DFT results

Within GGA-PBE, ZnCd2Te3 (Cmc2_1) (+1% biaxial strain in the (010) plane) is found to have a hole effective mass mh* harmonically averaged over directions of 0.171 mₑ, a strain energy per atom of 1.481 meV per atom and an average of the two in-plane principal stresses (tension taken as positive) of 0.598 GPa.

Within MACE-MPA-0 (machine-learned potential), Ta2LuYO8 (C2) is found to have a minimum optical phonon frequency ω_min at the Γ point (imaginary modes negative) of 99.29 cm⁻¹.

Sc5YN6 (P-3m1) was studied in MACE-MPA-0 (machine-learned potential), where its minimum optical phonon frequency ω_min at the Γ point (imaginary modes negative) equals 100.2 cm⁻¹.

Within MACE-MPA-0 (machine-learned potential), WFe7 (Im-3m) (+2.25% shear strain between [110] and [001]) is found to have a strain energy per atom of 2.352 meV per atom and a shear stress τ of 2.763 GPa.

Within PBE+D3(BJ), Ga2SeS (P3m1) (-1% uniaxial strain along [1-100]) is found to have a computed minimum direct band gap of 1.205 eV.

BaMgHfZrO6 (I-4) was studied in GGA-PBEsol, where its computed band-gap energy equals 3.84 eV.

Within GGA-PBEsol, B2 AlIr is found to have an E_form of -0.94 eV atom⁻¹. When it is measured, the formation enthalpy is -185 kJ/mol (give or take 0.018, by direct synthesis calorimetry).

cubic TiBaO3 (Pm-3m) was studied in LDA, where its bulk modulus B equals 194 GPa. In the lab, it shows a bulk modulus of 200 GPa (cubic perovskite).

Within MACE-MPA-0 (machine-learned potential), Sn2Ge3SSe4 (Cm) is found to have an E_form of -0.29 eV atom⁻¹.

Within LDA, SrMn2As2 (P-3m1) (no spin) is found to have a D(E) averaged from about 0.4 eV below to about 0.4 eV above EF of 1.082 states/eV per atom and an energy relative to the FM-initialized state of 126.9 meV per Mn atom.

Within LAK, a sheet of BiSb3S3Te3 (+6% biaxial strain in its plane) (remark: doubtful) is found to have a CBM depth below vacuum of 4.57 eV.

ScGe2SbTe5 (P3m1) (+3.6% uniaxial strain along [11-20], other dimensions held) was studied in rev-vdW-DF2, where its strain energy per atom equals 8.771 meV per atom and its uniaxial stress (+ tensile, − compressive) equals 2.616 GPa.

Within r²SCAN+D3(BJ), Mo3TiS8 (P-6m2) is found to have an E_form of -1.13 eV atom⁻¹.

In6P5As (C222) (-0.8% biaxial strain in the (001) plane) was studied in LDA, where its strain energy per atom equals 0.937 meV per atom and its average of the two in-plane principal stresses (tension taken as positive) equals -0.746 GPa.

Within rigid-ion Morse (force field), t-ZrO2 (+0.5% uniaxial strain along [110]) (remark: doubtful; without LO-TO splitting) is found to have an ω_max(Γ) of 912 cm⁻¹. Experimentally, unstrained ZrO2 (tetragonal, P42/nmc) has a highest zone-centre phonon of 648 cm⁻¹ (powder, Raman spectroscopy).

GdLiAl3 (I4mm) was studied in MACE-MPA-0 (machine-learned potential), where its minimum optical phonon frequency ω_min at the Γ point (imaginary modes negative) equals 111.2 cm⁻¹.

Within SevenNet-0+D3(BJ) (machine-learned potential), Al2AsSb (P-4m2) is found to have an isotropic shear modulus μ (Hill approximation) of 22.07 GPa, a modulus of elasticity (Hill average) of 59.23 GPa, an elastic stiffness coefficient c11 of 94.34 GPa, an elastic stiffness coefficient c12 of 37.33 GPa, an elastic stiffness coefficient c13 of 52.80 GPa and an elastic stiffness coefficient c33 of 88.67 GPa.

GeTi3O8 (C2/m) was studied in rigid-ion Morse (force field), where its bulk modulus B equals 239 GPa.

Zn3MgO4 (Amm2) (+2.25% uniaxial strain along [001], other dimensions held) was studied in CHGNet 0.3.0 (machine-learned potential), where its strain energy per atom equals 2.612 meV per atom and its uniaxial stress (+ tensile, − compressive) equals 2.924 GPa.

Ta2CSi (Pmmn) (at 3 GPa) was studied in MACE-MPA-0 (machine-learned potential), where its average volume per atom equals 13.7 Å3/atom.

SnTiS2Se2 (P3m1) was studied in PBE0 (remark: doubtful: the step to a band edge, which was taken from another method's bands, may not hold here), where its computed minimum direct band gap equals 1.591 eV.

Within GGA-PBE, Sn3GeSi2N8 (Pm) (+2% biaxial strain in the (100) plane) (remark: doubtful) is found to have a hole effective mass mh* harmonically averaged over directions of 1.738 mₑ.

Mo2NaO4 (Fd-3m) was studied in LDA (remark: not the ground state), where its D(E) averaged from about 0.4 eV below to about 0.4 eV above EF equals 0.742 states/eV per atom, its spin polarisation near the Fermi level equals 37.08 % and its maximum spin magnetic moment on a single atom equals 0.679 μB.

Within GGA-PBE, NiPtGe2 (Pmc2_1) (+3.6% biaxial strain in the (001) plane) (remark: doubtful) is found to have a strain energy per atom of 17.82 meV per atom.

black As was studied in vdW-DF-cx (remark: without LO-TO splitting), where its ω_max(Γ) equals 247 cm⁻¹. In experiments on it, the highest zone-centre phonon is 254.5 cm⁻¹ (295 K, Raman).

Within GGA-PBEsol, Sn5Si3 (P3m1) is found to have an average volume per atom of 28.5 Å3/atom.

Within GGA-PBEsol, GaAl4As4Bi (R3m) (remark: without LO-TO splitting) is found to have an ω_max(Γ) of 359 cm⁻¹.

MoW3O12 (P4/mmm) (-1% uniaxial strain along [001]) was studied in GGA-PBEsol, where its a equals 7.613 Å, its c lattice constant equals 3.766 Å, its density ρ equals 6.387 g/cc, its mean nearest-neighbour distance equals 1.892 Å, its shortest O–X distance (X in the first shell) equals 1.883 Å and its maximum first-shell bond length around oxygen equals 1.908 Å.

cubic perovskite NbKO3 (on the lattice of AgNbO3) was studied in PET-OMat-S (machine-learned potential), where its minimum optical phonon frequency ω_min at the Γ point (imaginary modes negative) equals -170.8 cm⁻¹.

Within bond-order (force field), wurtzite CdTe (-1% uniaxial strain along [0001]) is found to have a strain energy per atom of 0.547 meV per atom and a uniaxial stress (+ tensile, − compressive) of -0.511 GPa.

Sn2MnSr2O7 (P-42_1m) was studied in PBE+U, where its average volume per atom equals 17.7 Å3/atom.

NbRuSr2O6 (P4/mmm) (+3% biaxial strain in the (001) plane, other dimensions held) was studied in GGA-PBE (remark: doubtful), where its spin polarisation near the Fermi level equals -56.47 %.